Calculated properties

| Compound | Symmetry | Case | measured | Theory | Remark | Top optical phonon [cm⁻¹] |
|---|---|---|---|---|---|---|
| pentacopper silicide | P-62m, #189 | uniaxial strain ∥ [11-20]: -3% | - | DFT (PBEsol) | without LO-TO splitting | 296 |
| K2S2O5 | P21/m, #11 | -2.25% (001) biaxial strain, out-of-plane dimension fixed | - | r2SCAN meta-GGA | without LO-TO splitting | 1189 |
| titanium triselenide | P21/m, #11 | - | - | DFT-LDA | without LO-TO splitting | 320 |
| ZrSn2S5Se | P3m1, #156 | +1.6% (0001) biaxial strain, out-of-plane dimension fixed | - | rVV10 | without LO-TO splitting | 314 |
| platinum tin sulfide PtSn3S8 | R-3m, #166 | - | - | PET-MAD-S 1.6 (machine-learned potential) | without LO-TO splitting | 328 |
| wurtzite-stannite MgCu2SiSe4 | - | uniaxial strain ∥ [010]: +1.2% | - | r2SCAN meta-GGA | without LO-TO splitting | 411 |
| Co7Cu | Fm-3m | - | - | r2SCAN meta-GGA | without LO-TO splitting | 302 |
| intermetallic Ti3Mo2Pt | P4/mmm, #123 | - | - | HSE06 hybrid DFT | without LO-TO splitting | 300 |
| sodium lithium selenide NaLiSe | F-43m, #216 | - | - | PET-OMAD-S+D3(BJ) (machine-learned potential) | without LO-TO splitting | 268 |
| ordered Mo0.5W0.5Se1.75S0.25 | Cm, #8 | uniaxial strain ∥ [001]: -1% | - | r²SCAN+D3(BJ) | without LO-TO splitting | 414 |
| intermetallic TaCu5 | P4/mmm, #123 | - | - | DFT (PBEsol) | without LO-TO splitting | 254 |
| ordered Cd0.6Hg0.4Se0.2Te0.8 | R3m, #160 | - | - | DFT (PBEsol) | without LO-TO splitting | 163 |
| Ca3Zn | Pm-3m | - | - | DFT (PBEsol) | without LO-TO splitting | 220 |
| Ca2PdNiZn | Imm2 | -1.5% biaxial strain in the (001) plane | - | PET-OMat-S (machine-learned potential) | without LO-TO splitting | 210 |
| ordered Pb2HgS1.5Se1.5 | C2/m, #12 | - | - | DFT (PBEsol) | without LO-TO splitting | 202 |
| ordered InAs0.8Sb0.2 | R3m, #160 | - | - | SevenNet-0 (machine-learned potential) | without LO-TO splitting | 193 |
| In2Ga4As3Sb3 | P3m1, #156 | - | - | PET-OMat-S+D3(BJ) (machine-learned potential) | without LO-TO splitting | 253 |
| intermetallic CoNi2 | I4/mmm, #139 | - | - | DFT (PBEsol) | without LO-TO splitting | 290 |
| Cs3RbTe2 | P-4m2 | +1.5% biaxial strain in the (001) plane, other dimensions held | - | r2SCAN meta-GGA | without LO-TO splitting | 75 |
| copper hafnium arsenide CuHf2As3 | P-4m2, #115 | - | - | r2SCAN meta-GGA | without LO-TO splitting | 218 |
| Ti2Se | P63/mmc | on the lattice of Zr2Se | - | r2SCAN meta-GGA | without LO-TO splitting | 224 |
| Pb6ZnSTe6 | R3m, #160 | - | - | r2SCAN meta-GGA | doubtful: the cells may differ in a second way, such as a distortion that only some of them made, so their differences needn't come from the stated change; without LO-TO splitting | 193 |
| C5P4 | R3c | at 1 GPa | - | rVV10 | without LO-TO splitting | 1494 |
| K3CuC4N4 | R3c, #161 | - | highest zone-centre phonon = 2094 cm⁻¹ (polarized infrared spectroscopy) | r²SCAN+D3(BJ)-ATM | without LO-TO splitting | 2148 |
| barium copper arsenide BaCu4As2 | Cmmm, #65 | pressurized to 15 GPa | - | PET-OMAD-S (machine-learned potential) | without LO-TO splitting | 308 |
| WB2 | Pmmn | - | - | PET-OMAD-S (machine-learned potential) | without LO-TO splitting | 746 |
| lanthanum gold selenide LaAuSe2 | Pnnm, #58 | -4.5% (010) biaxial strain, out-of-plane dimension fixed | - | HSE06 hybrid DFT | without LO-TO splitting | 232 |
| intermetallic Mo2MnVPt4 | Cmmm, #65 | - | - | r2SCAN meta-GGA | doubtful; without LO-TO splitting | 266 |
| CaCdAsH | P63mc, #186 | - | - | DFT (PBEsol) | without LO-TO splitting | 1332 |
| Zr2GeN | P63/mmc, #194 | - | - | SevenNet-l3i5 (machine-learned potential) | without LO-TO splitting | 459 |
| strontium silver silicide SrAgSi | P63/mmc, #194 | - | - | optPBE-vdW | without LO-TO splitting | 264 |
| RbCaAt3 | P63/mmc, #194 | - | - | r2SCAN meta-GGA | without LO-TO splitting | 226 |